Computed values

When BeO (P63mc) at ambient pressure is measured, the band gap is 10.6 eV. cubic BeO (beryllia) (Pm$\bar{3}$n, cubic) (at 15 GPa) was studied in r2SCAN meta-GGA, where its calculated smallest direct gap equals 6.021 eV.
Ag4CuAu3P4 (I-42m) was studied in MS-B86bl (remark: doubtful: it includes the strain energy of another functional's geometry), where its formation energy equals 0.23 eV per atom.
Within HSEsol, rhombohedral Hf$_2$Mn$_3$Fe (R$\bar{3}$m, rhombohedral) (remark: doubtful) is found to have a lowest optical phonon at the zone centre (negative if imaginary) of 97.56 cm⁻¹.
trigonal YAgSeS (P3m1, trigonal) (1 + 1 superlattice) was studied in DFT (PBEsol), where its formation energy equals -1.28 eV per atom.
orthorhombic Fe$_3$Ga (Immm, orthorhombic) (+2% uniaxial strain along [010], other dimensions held) was studied in DFT (PBEsol) (remark: without LO-TO splitting), where its highest zone-center phonon equals 298 cm⁻¹.
Within r2SCAN meta-GGA, tetragonal HfTiWSn (P4mm, tetragonal) is found to have a density of states within about 0.2 eV of the Fermi level of 0.518 states/eV per atom, a mean Fermi velocity of 3.516 10⁵ m/s, a Drude plasma energy (mean over directions) of 3.412 eV, a Drude plasma energy (in the basal plane) of 3.240 eV, a Drude plasma energy (along c) of 3.734 eV and a resistivity times mean free path, ρλ (mean over directions) of 18.25 10⁻¹⁶ Ω m².
trigonal SnGe$_2$ (P$\bar{3}$m1, trigonal) (-0.5% biaxial strain in the (0001) plane) was studied in BEEF-vdW, where its volume equals 28.4 Å³ per atom.
Within Stillinger-Weber (force field), wurtzite zinc(II) selenide (P6$_3$mc, hexagonal) (+1% uniaxial strain along [1-100]) is found to have an energy relative to the unstrained cell of 0.527 meV/atom and a uniaxial stress, positive in tension of 0.755 GPa.
Within HSE06 hybrid DFT, orthorhombic CsGaH$_2$ (Cmcm, orthorhombic) is found to have a calculated smallest direct gap of 1.682 eV.
orthorhombic HfCu (Pmma, orthorhombic) (on the lattice of HfPd) was studied in r²SCAN+SOC, where its density of states within about 0.2 eV of the Fermi level equals 1.262 states/eV per atom and its mean Fermi velocity equals 2.272 10⁵ m/s.
In experiments on unstrained ZrC (Fm-3m), the volume is 12.98 Å³/atom (298 K, diffraction). Within HSE06 hybrid DFT, rocksalt zirconium monocarbide (Fm$\bar{3}$m, cubic) (+2% uniaxial strain along [111]) is found to have a volume of 13.1 Å³ per atom.
AgCuHgSnS4 (I-4) (+1.5% biaxial strain in the (100) plane) was studied in DFT (PBEsol), where its lowest optical phonon at the zone centre (negative if imaginary) equals 34.26 cm⁻¹.